Simulation summary

KTlI2 (R-3m, #166) (under 4 GPa) was studied in LDA, where its theoretical minimum direct band gap equals 2.601 eV.

Within r²SCAN, CaBi2GeO6 (R3, #146) is found to have a theoretical minimum direct band gap of 3.551 eV.

Within evGW0@r2SCAN, C14H12N2S4 (P-1, #2) (under 2 GPa) is found to have a theoretical minimum direct band gap of 2.496 eV.

Na2TaBiO6 (R3, #146) was studied in sX-LDA, where its theoretical minimum direct band gap equals 2.748 eV.

Within LDA, Na4AlGaF10 (C2/m) (+1.8% shear strain between [100] and [010]) is found to have a theoretical minimum direct band gap of 5.686 eV.

CsHgScF6 (P312, #149) was studied in HSE, where its theoretical minimum direct band gap equals 5.402 eV.

Within HSE03, O3-type sodium cobalt oxide (+1% strain applied along the [1-100] axis) is found to have a theoretical minimum direct band gap of 3.917 eV.

Within GGA-PBEsol, MgGeTl2In2O8 (Cm, #8) is found to have a theoretical minimum direct band gap of 0.948 eV.

barium nickelate (P63mc, #186) (-1% isotropic strain within the (10-10) plane) was studied in DD-PBE0, where its theoretical minimum direct band gap equals 2.873 eV.

AuCuBr6 (R-3) was studied in HSE, where its theoretical minimum direct band gap equals 0.395 eV.

Within N12-SX, Ga2Al2NAs3 (P-4m2, #115) ((001) plane strained biaxially by +2.25%, remaining dimensions unchanged) is found to have a theoretical minimum direct band gap of 1.296 eV and a median optical excitation energy of 5.208 eV.

Within HSE12, HgPb3S3Se (R3m, #160) is found to have a theoretical minimum direct band gap of 1.219 eV.

KLiZnS2 (I-4m2, #119) (same cell size and shape as RbLiZnS2) was studied in HSE, where its theoretical minimum direct band gap equals 3.497 eV.

RaCaScPO6 (F-43m) (on the lattice of RaCaScSbO6) was studied in HSE, where its theoretical minimum direct band gap equals 4.491 eV.

Ba2GeSe2S2 (P21/m) (on the lattice of Ba2SiSe2S2) was studied in GGA-PBEsol, where its theoretical minimum direct band gap equals 1.534 eV.

Within HSE06@PBE, an atomically thin sheet of tin monosulfide is found to have a theoretical minimum direct band gap of 1.887 eV.

ordered Cs0.5Rb1.5PdH4 (P-4, #81) was studied in HSE, where its theoretical minimum direct band gap equals 4.277 eV.

Within HSE06+D3(BJ), C14H10 (P21, #4) (under 1.5 GPa) is found to have a theoretical minimum direct band gap of 3.474 eV.

Within GAM, ordered Al0.25In0.75Br3 (C2, #5) is found to have a theoretical minimum direct band gap of 2.819 eV.

Within GW (G₀W₀@r2SCAN), ordered Si0.5Sn0.5 (P3m1, #156) is found to have a theoretical minimum direct band gap of 0.969 eV.

Within PBE0@PBE, demicheleite-(I) (bismuth sulfoiodide) is found to have a theoretical minimum direct band gap of 3.173 eV. In the lab, it shows a smallest direct gap of 1.63 eV (room-temperature photoluminescence peak).

Within HSE06+D3(BJ), C3H12AlN (R3m, #160) is found to have a theoretical minimum direct band gap of 6.796 eV.

monoclinic barium bismuthate (C2/m, #12) (uniaxial strain ∥ [001]: +3%, transverse dimensions constant) was studied in GGA-PBEsol (remark: doubtful: the gap is so narrow that the bands may be crossed or inverted), where its theoretical minimum direct band gap equals 0.859 eV.

Within HSE, Pt2SnGeSe2 (P21) (-3% biaxial strain in the (001) plane) is found to have a theoretical minimum direct band gap of 1.390 eV, a strain energy per atom of 33.50 meV atom⁻¹ and a ⟨σ_∥⟩ (tension positive) of -9.451 GPa.